Q: What does HSE06 give for orthorhombic YMnO3 (No. 62)?
A: The theoretical band gap is 2.7 eV.
In experiments on YMnO3 (P63cm), the optical gap is 1.35 eV (powder, absorption edge).

Q: What does HSE06 give for Ca3Co2O7 (Cmc21)?
A: The theoretical band gap is 1.7 eV.

Q: What does HSE06 give for Na2CoGaO4 (No. 7)?
A: The theoretical band gap is 3.2 eV.

Task: estimate the G0W0 with spin-orbit coupling result for InAsS3 (No. 8).
Answer: theoretical band gap 1.6 eV

Task: estimate the HSE06 result for Na2ZnO2 (No. 14).
Answer: theoretical band gap 3.1 eV

Q: What does r2SCAN give for crednerite CuMnO2?
A: The theoretical band gap is 0.9 eV.

Task: estimate the PBE0 result for X2-Y2SiO5 (No. 15).
Answer: theoretical band gap 7.2 eV
In experiments on it, the optical gap is 6.69 eV (8 K).

Q: What does HSE06 give for Na2La(CO3)(PO4) (No. 11)?
A: The theoretical band gap is 6.0 eV.